PET-OMAD-S (machine-learned potential) run on Pb₇Se₃Te₄ (R-3m, #166), uniaxially strained by +0.8% along [0001] finished: volume per atom = 31.3 Å³ per atom
MACE-MPA-0 (machine-learned potential) run on Hf₄CN (Cmmm, #65) finished: E_f = -0.99 eV atom⁻¹
N12 run on TiV₃Co₄Ge₄ (Pm, #6) finished: volume per atom = 12.6 Å³ per atom
DFT-HSE06 run on Rh₂Al₂Sn (P-3m1, #164) finished: volume per atom = 16.6 Å³ per atom
HSEsol run on Pd₆Cu₂B (Fm-3m, #225), fixed Pd₆Ag₂B cell finished: density of states within about 0.2 eV of the Fermi energy = 0.263 states/eV per atom
DFT-PBEsol run on Ti2MoGe6 (C222), +1% biaxial strain in the (001) plane, other dimensions held finished: density of states within about 0.2 eV of the Fermi energy = 0.338 states/eV per atom, strain energy Es = 3.224 meV atom⁻¹, mean in-plane normal stress in the tension-positive convention = 3.271 GPa
CHGNet 0.3.0 (machine-learned potential) run on Gd2Mn2O7 (C2/m) (remark: doubtful: it relaxed to a cell whose proportions differ from the given one's by over 8%) finished: lowest optical phonon frequency at Γ (imaginary shown as negative) = 68.37 1/cm
DFT-PBEsol run on Sc5NbRu8In2 (P2/m) finished: E_f = -0.41 eV atom⁻¹
r²SCAN+D3(BJ) run on C10H6S2 (P-1), at 0.5 GPa finished: volume per atom = 10.7 Å³ per atom [expt.: C10H6S2 (P-1) at ambient pressure: volume = 11.80 Å³/atom (298 K, diffraction)]
DFT-r2SCAN run on Hf2GaC (R3m), at 8 GPa finished: lattice constant a = 3.215 angstrom, c-axis lattice parameter = 20.74 angstrom, density = 11.77 g/cm3, mean nearest-neighbour (NN) spacing = 2.393 angstrom, minimum first-shell distance around Hf = 2.218 angstrom, maximum first-shell bond length around hafnium = 2.254 angstrom
DFT-HSE06 run on InB6As7 (R3) finished: volume per atom = 15.2 Å³ per atom
PET-OMAD-S (machine-learned potential) run on Pb₂CdSnTe₄ (R3m, #160) finished: E_f = -0.33 eV atom⁻¹